First-principles data

1. ordered W0.5Mo0.5S2 in R3m, No. 160: DFT (LDA) calculated largest Eg near the Fermi energy 0.856 eV, calculated electronic gap between occupied and empty levels 0.856 eV; vs measured: W0.5Mo0.5S2 (alloy, P63/mmc): band gap 1.4 eV (photoluminescence at ambient conditions)
2. ordered CdS0.25Se0.75(010) surface in C2/m, No. 12, slab thickness = 3.9 Å: DFT-PBEsol specific surface energy 0.4 J/m²
3. Cu3GaTi2 in P2/m, No. 10: v2-sregTM mean density of states in a window of roughly ±0.4 eV centred on EF 0.853 states/eV per atom, spin polarisation of the electronic states near the Fermi level 8.78 %, largest on-site spin moment 0.700 Bohr magnetons
4. kesterite Cu2S4SiZn in I-4, No. 82: DFT-PBEsol hole conductivity effective mass (directional harmonic mean) 0.904 mₑ
5. TaMn4Rh in F-43m, Ru substituting for Rh, 1 in 4: AM05 (remark: doubtful: it includes the strain energy of another functional's geometry) substitution energy E_sub 0.2 eV
6. ZnGa2Se4 in P-42m, Ge substituting for Ga, 1 in 8: DFT (LDA) (remark: doubtful) total magnetic moment per cell 0.003 Bohr magnetons, largest on-site spin moment 0.000 Bohr magnetons
7. As6Ga3In4Sb in R3m, No. 160, Sb(In)⁰ defect (site 4 of 4), 42-atom cell, chemical potentials of the pure elements: DFT (LDA) (remark: doubtful: it includes the strain energy of another functional's geometry) formation energy E_f 1.7 eV
8. ZnHg2SSe2 in Cmc21: Stillinger-Weber (force field) Hill-averaged shear modulus GH 24.26 GPa, Hill-averaged Young's modulus 64.66 GPa, highest Gamma-point phonon wavenumber of the calculated cell 430.5 cm-1, VRH Poisson's ratio 0.333, longitudinal sound speed in the polycrystalline material 3.661 km s⁻¹, isotropic aggregate VS 1.834 km s⁻¹